Simulation summary

We ran PBEsol on TiCaO3 (Pm-3m) (lattice fixed to that of SrTiO3) and found that its polycrystalline Poisson's ratio ν (Hill average) is 0.240, its longitudinal acoustic velocity (polycrystalline average) is 8.745 km s⁻¹, its transverse elastic wave velocity in the polycrystal is 5.112 km s⁻¹ and its Debye temperature ΘD from the average sound velocity is 740.8 K. Experimentally, TiCaO3 (perovskite, Pnma) has a longitudinal speed of sound of 8.84 km/s (isotropic aggregate) and a transverse speed of sound of 5.07 km/s (isotropic aggregate). Experimentally, unstrained TiCaO3 (Pnma) has a Debye temperature of 750 K. Experimentally, unstrained TiCaO3 (perovskite, Pnma) has a Poisson's ratio of 0.25.

When MgRbF3 (Pm-3m) (lattice fixed to that of KMgF3) is calculated with PBEsol, the polycrystalline Poisson's ratio ν (Hill average) is 0.254, the longitudinal acoustic velocity (polycrystalline average) is 6.147 km s⁻¹, the transverse elastic wave velocity in the polycrystal is 3.528 km s⁻¹ and the Debye temperature ΘD from the average sound velocity is 499.9 K.

We ran BLYP+D3(BJ) on cubic Ca2Si and found that its polycrystalline Poisson's ratio ν (Hill average) is 0.245, its longitudinal acoustic velocity (polycrystalline average) is 6.077 km s⁻¹, its transverse elastic wave velocity in the polycrystal is 3.533 km s⁻¹ and its Debye temperature ΘD from the average sound velocity is 380.8 K.

We ran PBE on B2 AlRh and found that its polycrystalline Poisson's ratio ν (Hill average) is 0.300, its longitudinal acoustic velocity (polycrystalline average) is 6.275 km s⁻¹, its transverse elastic wave velocity in the polycrystal is 3.351 km s⁻¹ and its Debye temperature ΘD from the average sound velocity is 467.4 K.

When NaCl-type MgSe is calculated with PBE, the polycrystalline Poisson's ratio ν (Hill average) is 0.222, the longitudinal acoustic velocity (polycrystalline average) is 5.330 km s⁻¹, the transverse elastic wave velocity in the polycrystal is 3.185 km s⁻¹ and the Debye temperature ΘD from the average sound velocity is 381.3 K.

We ran r2SCAN on antifluorite Mg2Ge (Fm-3m) and found that its polycrystalline Poisson's ratio ν (Hill average) is 0.157, its longitudinal acoustic velocity (polycrystalline average) is 6.249 km s⁻¹, its transverse elastic wave velocity in the polycrystal is 3.986 km s⁻¹ and its Debye temperature ΘD from the average sound velocity is 469.1 K. When it is measured, the Debye temperature is 492 K (single crystal, from elastic constants).

When TaLaBa2O6 (Fm-3m) is calculated with PBEsol, the polycrystalline Poisson's ratio ν (Hill average) is 0.340, the longitudinal acoustic velocity (polycrystalline average) is 5.342 km s⁻¹, the transverse elastic wave velocity in the polycrystal is 2.630 km s⁻¹ and the Debye temperature ΘD from the average sound velocity is 347.1 K.

We ran PBE on GaP (F-43m) (lattice fixed to that of GaAs) and found that its polycrystalline Poisson's ratio ν (Hill average) is 0.102, its longitudinal acoustic velocity (polycrystalline average) is 5.220 km s⁻¹, its transverse elastic wave velocity in the polycrystal is 3.476 km s⁻¹ and its Debye temperature ΘD from the average sound velocity is 393.6 K. Measurements on unstrained GaP (F-43m) find a Poisson's ratio of 0.244 (isotropic average of measured elastic constants), a longitudinal speed of sound of 6.32 km/s (298 K), a transverse speed of sound of 3.75 km/s and a Debye temperature of 446 K (300 K).